{"compound": "beta-tungsten monoboride", "method": "r²SCAN", "modulus of rigidity [GPa]": 209, "modulus of elasticity [GPa]": 525, "transverse contraction ratio": 0.26, "ρ [g/cm3]": 15.6, "B [GPa]": 361, "A^U": 0.19, "experiment": "Young's modulus 608 GPa (β, orthorhombic Bf CrB-type), density 15.73 g/cm³ (orthorhombic high-temperature form); WB (I41/amd): bulk modulus 381 GPa (powder, radial X-ray diffraction in a diamond anvil cell to 36 GPa)"}